{"formula": "Cd1 Se2 Zn1", "sg": "P3m1", "xc": "DFT (PBEsol)", "lattice constant a [Å]": 4.126, "lattice constant c [Å]": 6.837, "density [g/cm³]": 5.531, "mean distance to the nearest neighbour [Å]": 2.492, "shortest distance between two atoms [Å]": 2.439}
{"formula": "C6 Nb3 Ta1 V2", "sg": "C2/m", "case": "(100) face, 4.6 Å thick", "xc": "vdW-DF-C09", "work function [eV]": 4.2}
{"formula": "Ba3 O12 Sn4 Sr1", "sg": "Pmm2", "xc": "DFT (PBEsol)", "energy of formation [eV/atom]": -2.3}
{"formula": "Li4 S1 Se1", "sg": "R3̄m", "case": "(112̄0) face, 10.4 Å thick", "xc": "DFT (PBE)", "surface energy [J/m2]": 0.4}
{"formula": "N6 Ti5 Zr1", "sg": "P3̄m1", "case": "neutral point defect V_Ti (site 1 of 3), 48 atoms per supercell, pure elements as reference", "xc": "PET-OMAD-S (machine-learned potential)", "defect formation energy [eV]": 4.1}
{"formula": "WMoS4", "sg": "P-3m1", "case": "Cl substituting for S (site 1 of 4), 12.5% Cl", "xc": "PBE+D3(BJ)", "lattice constant a [Å]": 3.140, "lattice constant c [Å]": 24.57, "mean distance from the doped site to its 3 nearest neighbours [Å]": 2.575, "change in volume per atom [%]": 0.876}
{"formula": "W2Mo", "sg": "I4/mmm", "case": "(001) surface, 14.2 Å film", "xc": "MACE-MPA-0 (machine-learned potential)", "surface energy [J/m2]": 4.0}
{"formula": "3R-tungsten diselenide", "xc": "GW (G0W0 from PBE)", "calculated band gap [eV]": 1.2, "experimental value": "WSe2 (2H, P63/mmc): band gap 1.2 eV"}
{"formula": "Ge1 O4 V1", "sg": "Cmmm", "case": "(010) face, 9.7 Å thick", "xc": "DFT (PBEsol)", "net moment [μB/atom]": 0.2}
{"formula": "As1 Fe1 Sb1", "sg": "Pmn2₁", "case": "(100) face, 7.6 Å thick", "xc": "SevenNet-l3i5 (machine-learned potential)", "surface energy [J/m2]": 0.8}
{"formula": "S1 Se1 W1", "sg": "R3m", "case": "isolated sheet, layer number N = 1", "xc": "DFT-LDA", "remark": "doubtful", "ionization energy [eV]": 5.2}
{"formula": "Ge1 Sb2 Se2 Te2", "sg": "R3m", "xc": "optB86b-vdW", "remark": "doubtful: it includes the strain energy of another functional's geometry", "energy of formation [eV/atom]": -0.2}
{"formula": "Be₂C (beryllium carbide)", "sg": "Fm3̄m", "xc": "r2SCAN meta-GGA", "calculated widest gap near the Fermi level [eV]": 1.523, "calculated gap between filled and empty levels [eV]": 1.523}
{"formula": "Mo1 N2 Ti3", "sg": "Imm2", "case": "(010) face, 4.2 Å thick", "xc": "DFT (PBEsol)", "work function [eV]": 3.4}
{"formula": "Au1 Pt1", "sg": "R3̄m", "case": "(101̄0) face, 4.9 Å thick", "xc": "DFT (PBE)", "work function [eV]": 5.7}
{"formula": "hexagonal Ni₃Sn", "case": "(0001) face, 4.3 Å thick", "xc": "optB88-vdW", "density of states within about 0.2 eV of the Fermi level [states/eV per atom]": 1.457}
{"formula": "rutile tungsten dioxide", "case": "(100) face, 12.5 Å thick", "xc": "DFT (PBE)", "surface energy [J/m2]": 1.5}
{"formula": "Nb1 O5 Ta1", "sg": "Pm", "case": "neutral point defect Hᵢ, 28 atoms per supercell, pure elements as reference", "xc": "PET-OMat-S (machine-learned potential)", "defect formation energy [eV]": 2.4}
{"formula": "Mo1 O6 W1", "sg": "Pmc2₁", "xc": "rVV10", "calculated band gap [eV]": 1.5}
{"formula": "In1 N3 Sc2", "sg": "I4/mmm", "xc": "DFT (PBEsol)", "remark": "doubtful: it includes the strain energy of another functional's geometry", "energy of formation [eV/atom]": -1.3}
{"formula": "Hf2ZrTiSi8", "sg": "Pm", "case": "neutral Zr-on-Hf antisite (site 2 of 2), 24-atom cell", "xc": "DFT-LDA", "mean outward shift of the defect site's first shell of neighbours [Å]": 0.008, "largest shift of a host atom [Å]": 0.010}
{"formula": "TiSi2-type titanium digermanide", "case": "(001) face, 10.9 Å thick", "xc": "DFT (PBEsol)", "surface energy [J/m2]": 1.8}
{"formula": "Al3 B1 N4", "sg": "P4̄3m", "xc": "DFT-LDA", "highest zone-centre vibration of the computed cell [cm⁻¹]": 775.1, "energy of mixing from BN and AlN in the F-43m structure [meV/atom]": 217.0}
{"formula": "H4 K4 Ni1 Pt1", "sg": "P4/mmm", "case": "neutral point defect V_K (5-fold site), 30 atoms per supercell, pure elements as reference", "xc": "DFT (PBE)", "remark": "doubtful: it includes the strain energy of another functional's geometry", "defect formation energy [eV]": 0.7}
{"formula": "ZrO2", "sg": "Pca21", "xc": "HSE06@PBE", "calculated band gap [eV]": 5.9, "experimental value": "ZrO2 (P21/c): band gap 5.5 eV"}
{"formula": "rocksalt rubidium bromide", "sg": "Fm3̄m", "case": "neutral point defect V_Rb, bromine-rich, 32 atoms/cell", "xc": "DFT (PBE)", "remark": "doubtful", "defect formation energy [eV]": 1.0}
{"formula": "Cr3S4-type tricobalt tetraselenide", "xc": "PET-OMat-S (machine-learned potential)", "volume [Å³/atom]": 16, "experimental value": "volume 16.29 Å³/atom (diffraction)"}
{"formula": "Hf1 Se1 Te1", "sg": "P3m1", "xc": "optB86b-vdW", "density of states within about 0.2 eV of the Fermi level [states/eV per atom]": 0.194, "mean Fermi velocity [10⁵ m/s]": 3.922}
{"formula": "monoclinic gallium(III) selenide", "case": "(010) face, 18.0 Å thick", "xc": "DFT-LDA", "calculated band gap [eV]": 1.0, "experimental value": "bulk Ga2Se3 (β, Cc): band gap 1.98 eV (300 K, electrical)"}
{"formula": "TiO2", "sg": "Pnma", "case": "Pd substituting for Ti, 1 in 8", "xc": "DFT (PBE)", "substitution energy [eV]": 10.1}
{"formula": "bulk Janus 3R-MoSSe", "case": "isolated sheet, 2-layer", "xc": "HSE06 hybrid DFT", "remark": "doubtful", "ionization energy [eV]": 4.9}
{"formula": "melilite-type La₂Si₃N₄O₃", "case": "(100) face, 7.8 Å thick", "xc": "DFT (PBE)", "calculated band gap [eV]": 1.8}